Calculated properties

[r2SCAN] GaIr2La2(021) surface (space group Cmce): γ_surf = 1.0 J/m^2
[r2SCAN+rVV10] C2H6O2Se (space group C2/c): theoretical density = 2.23 g/cm³, energy above the convex hull of competing phases = 388 meV atom⁻¹, cohesive energy = 3.68 eV per atom
[HSE06] Mg2HgSe3 (space group Cmc21): calculated band-gap energy = 2.3 eV
[evGW0 from r2SCAN] NbSe2Cl2 (space group P-1): smallest direct gap from eigenvalue self-consistent GW0 = 2.39 eV
[r2SCAN] alpha-quartz BeF2 (space group P3121): elongation of the Wulff shape = 1, flatness of the equilibrium crystal habit = 1, area fraction of the dominant facet family in the Wulff shape = 27 %, average surface energy of the equilibrium crystal shape = 0.84 J/m^2, 5 nm particle formation energy = -3.432 eV per atom, ECS sphericity = 0.96
[r2SCAN] AgPSe (space group Pnma): theoretical density = 5.29 g/cm³, energy above the convex hull of competing phases = 62 meV atom⁻¹, cohesive energy = 3.01 eV per atom, DOS at E_F = 0.14 per eV per atom
[HSE06] CdCu2GeSe2S2 (space group C2): calculated minimum direct band gap = 1.27 eV, calculated energy gap including spin-orbit interaction = 1.23 eV, theoretical density = 5.11 g/cm³, energy above the convex hull of competing phases = 4 meV atom⁻¹
[r2SCAN] TaTi2C2 (space group C2/c), interstitial O: O binding energy (one added atom) = 5.19 eV, partial atomic volume of a single added O atom = -1.1 Å3, M_tot(host cell + one O atom) − M_tot(host cell) = 0.00 μ_B
[r2SCAN] Zn5Pd5Y2 (space group Pmmm): theoretical density = 8.42 g/cm³, energy above the convex hull of competing phases = 19 meV atom⁻¹, cohesive energy = 3.70 eV per atom, DOS at E_F = 0.44 per eV per atom
[r2SCAN] Zr2ScSb(010) surface (space group Cmcm): work function φ = 2.9 eV
[HSE06] GaInS3 (space group Cmc21): calculated minimum direct band gap = 2.74 eV, calculated energy gap including spin-orbit interaction = 2.59 eV; vs lab value: GaInS3 (P61): band gap = 2.73 eV (imaging spectroscopic ellipsometry)
[r2SCAN] In5RuEu (space group P4/mmm): maximum local moment m_max = 6.80 μ_B, μ_0M = 0.00 T, absolute spin polarisation at the Fermi level = 0.00 %, energy gain of the FM state over the most stable alternative spin configuration = -22 meV per magnetic atom
[r2SCAN] Ni5SrP2 (space group Immm) (remark: the magnetic order is undecided): net magnetization = 0.1 μB per atom
[PBEsol] Fe2LaGe2 (space group I4/mmm): cell volume per atom = 17 A^3/atom
[vdW-DF-cx] Bi2Sn2S5 (space group P-3m1): net magnetization = 0.0 μB per atom
[r2SCAN] Al3Ho2Si2(001) surface (space group C2/m): γ_surf = 1.3 J/m^2
[r2SCAN] Co4Mn3Ge (space group Im-3m): ΔE_f = -0.2 eV per atom
[r2SCAN] ZnTiTa2O8 (space group P2): ΔE_f = -2.9 eV per atom
[r2SCAN+rVV10] AlBi3S6 (space group Cmc21): theoretical density = 5.77 g/cm³, energy above the convex hull of competing phases = 36 meV atom⁻¹, cohesive energy = 3.60 eV per atom
[r2SCAN] Ir5Fe(131) surface (space group Cmmm): work function φ = 5.3 eV
[r2SCAN] Rb4Ca3F10 (space group I4/mmm): cell volume per atom = 18 A^3/atom
[r2SCAN] Hf2N (space group P42/mnm): proportion of the equilibrium crystal habit covered by {001} faces = 1.4 %
[r2SCAN] TaNiB2 (space group Pnma): ΔE_f = -0.7 eV per atom
[r2SCAN] YUPd6 (space group P4/mmm) (remark: the magnetic order is undecided): maximum local moment m_max = 1.87 μ_B, μ_0M = 0.17 T, absolute spin polarisation at the Fermi level = 43 %